DFT results

formula  symmetry  expt.  functional  remark  energy of formation [eV per atom]
GaGeTe  R-3m  -  DFT-LDA  -  -0.20
PdNiGeSi  Pmn21  -  BLYP  doubtful: it includes the strain energy of another functional's geometry  -0.13
TiHfS4  P21212, no. 18  -  WC  -  -1.47
NbTi3CN3  Cm, no. 8  -  r2SCAN meta-GGA  doubtful: it includes the strain energy of another functional's geometry  -1.58
AlGa3O6  Cm, no. 8  -  MACE-MPA-0 (machine-learned potential)  -  -2.29
alpha-Ga2O3  -  Ga2O3 (C2/m): formation enthalpy = -1080 kJ/mol (298 K)  AM05  -  -1.84
β-quartz GeO2  -  GeO2 (phase not stated): formation enthalpy = -580 kJ/mol (298 K)  DFT (PBE)  -  -1.54
InAl3Sb4  Pm-3m, no. 221  -  RPBE  doubtful: it includes the strain energy of another functional's geometry  0.10
SnSiO4  Pc, no. 7  -  RPBE  doubtful: it includes the strain energy of another functional's geometry  -1.85
LiH2OCl  Cmcm, no. 63  formation enthalpy = -712.5 kJ/mol (powder, 298.15 K, National Bureau of Standards evaluation of thermochemical measurements)  DFT (PBEsol)  -  -1.44
Na3HF2  C2/m, no. 12  -  SCAN  doubtful: it includes the strain energy of another functional's geometry  -2.08
cubic NiP2  Pa-3, no. 205  NiP2 (C2/c): formation enthalpy = -129.3 kJ/mol (298 K, relative to white phosphorus)  MACE-MPA-0 (machine-learned potential)  -  -0.36
seifertite (SiO2)  Pbcn  SiO2 (low quartz (α-quartz), P3121): formation enthalpy = -910.9 kJ/mol (298 K)  DFT (PBEsol)  -  -2.77
NiAl7  I4/mmm  -  MACE-MPA-0 (machine-learned potential)  -  -0.10
AlInAsSb  Pmn21, no. 31  -  r²SCAN+D3(BJ)  doubtful: it includes the strain energy of another functional's geometry  -0.32
B2 RbCl  -  RbCl (Fm-3m): formation enthalpy = -430.5 kJ/mol, or -2.231 eV/atom (298 K)  PBEsol+D3  -  -2.31